Computed values

| crystal | symmetry | case | method | remark | E$_{vac}$ − E$_{VBM}$ [eV] | experimental value |
|---|---|---|---|---|---|---|
| M'-type yttrium tantalate(010) surface | - | 10.8 Å thick film | HSE06@PBE | - | 8.83 | - |
| 10H-PbI2 | P3m1 | sheet, 2 layers | r2SCAN+rVV10 | - | 6.60 | - |
| HgTeWO6 | P-421m | (100) surface, 5.3 Å film | HSE06@PBE | - | 8.26 | - |
| β-indium monoselenide | - | sheet, 1 monolayer | r2SCAN+D3(BJ) | - | 6.29 | - |
| Pt$_{2}$SSe$_{3}$ | P2/m | sheet, 2 monolayers | DFT (LDA) | - | 5.44 | - |
| ordered Mg₀.₅Cd₀.₅Cl₂ | C2/m | 2D form, 2L | DFT-r2SCAN | - | 8.28 | - |
| MoWSe$_{3}$Te | Pmc2$_{1}$ | sheet, 2 monolayers | PBE+D3(BJ) | doubtful | 5.26 | - |
| ScAuGe | P63mc | (11-20) surface, 8.7 Å film | WC | - | 4.06 | - |
| Cs2NaInCl6 | Fm-3m | (110) surface, 11.1 Å film | DFT-r2SCAN | - | 7.14 | - |
| ZnCdTe$_{2}$(11$\bar{2}$0) surface | P3m1 | 6.8 Å thick film | HSEsol | - | 6.05 | - |
| zincite (zinc oxide) | - | (10$\bar{1}$0) face, 11.2 Å thick film | DFT (LDA) | - | 6.27 | ionisation energy 8 eV ((10-10) face) |
| rocksalt rubidium fluoride(001) surface | - | 11.5 Å thick film | DFT-HSE06 | - | 7.06 | - |